| formula | space group | system | functional | remark | result | experiment |
|---|---|---|---|---|---|---|
| triclinic C₆H₈O₄ | P1 | under 2 GPa | r2SCAN+D3(BJ) | - | average volume per atom 7.8 Å³/atom | C6H8O4 (P1) at ambient pressure: volume = 9.21 Å³/atom (293 K, diffraction) |
| rhombohedral CaP₂GeO₆ | R-3 | - | DFT (r2SCAN) | doubtful: the cell's symmetry or starting geometry may have kept it from a lower structure | Voigt–Reuss–Hill shear modulus 21.95 GPa; Hill Young's modulus E_H 59.43 GPa; C11 125.5 GPa; C12 68.52 GPa; C13 61.29 GPa; C33 58.82 GPa | - |
| monoclinic MgIn₂Se₂S₂ | C2 | - | hybrid DFT (HSE06) | - | effective mass of electrons 0.20 mₑ | - |
| UCo6Ge6 | P6/mmm | - | DFT (PBEsol) | - | computed band-gap energy 0.00 eV | - |
| tetragonal AgAlSe₂ | I4/mcm | - | DFT (PBEsol) | doubtful: the cell is unstable against strain in DFT | C11 -116.2 GPa; C12 225.1 GPa; C13 36.57 GPa; C33 136.0 GPa; C44 -4.10 GPa | - |
| rhombohedral MgTi₂TaO₆ | R3 | under biaxial strain of +1.6% in the (0001) plane | PET-OMat-S (machine-learned potential) | - | average volume per atom 11.1 Å³/atom | - |
| SiO2 | P6322 | - | hybrid DFT (HSE06) | - | computed band-gap energy 7.32 eV | SiO2 (amorphous, fused silica): band gap = 8.9 eV |
| tetragonal Rb₂TlCl₅ | I4mm | - | DFT-LDA | - | softest optical mode frequency at q = 0 (negative if unstable) 11.89 cm⁻¹ | - |
| tetragonal LuMn₂Si₂ | I4/mmm | - | vdW-DF2 | - | N(E) within ~0.2 eV of E_F 0.572 states/eV per atom; spin polarisation near the Fermi level -6.56 %; maximum atom-resolved spin moment 1.998 μ_B | - |
| orthorhombic IrCo₃Ni | Imm2 | - | DFT (PBEsol) | - | largest Ni–ligand distance in the first coordination shell 2.553 Å | - |
| trigonal HgBe₇S₅Se₃ | P3m1 | - | DFT (PBEsol) | - | average volume per atom 16.5 Å³/atom | - |
| trigonal Hg₂Be₂SeTe₃ | P3m1 | under biaxial strain of +1.6% in the (10-10) plane | DFT (PBEsol) | - | strain energy 3.895 meV/atom; average in-plane normal stress (+ tensile, − compressive) 1.483 GPa | - |
| V4SeTe7 | P3m1 | - | vdW-DF2 | - | N(E) within ~0.4 eV of E_F 0.527 states/eV per atom; spin polarisation near the Fermi level 60.11 %; maximum atom-resolved spin moment 1.458 μ_B | - |
| rhombohedral ordered HfGa₀.₅Al₁.₅ | R-3m | - | DFT (r2SCAN) | - | C44 105.1 GPa; VRH Poisson's ratio 0.184; isotropic aggregate V_P 5.635 km/s; transverse wave speed c_T in a polycrystalline solid 3.506 km/s; Debye temperature from elastic constants 448.5 K | - |
| hexagonal Ru₉Co | P-6m2 | - | DFT (PBEsol) | - | magnetic moment 0.14 μB/atom | - |
| trigonal Hf₃Ta₂WN₆ | P3m1 | uniaxial strain ε = +1.5% along [11-20] | DFT (r2SCAN) | - | average volume per atom 11.0 Å³/atom | - |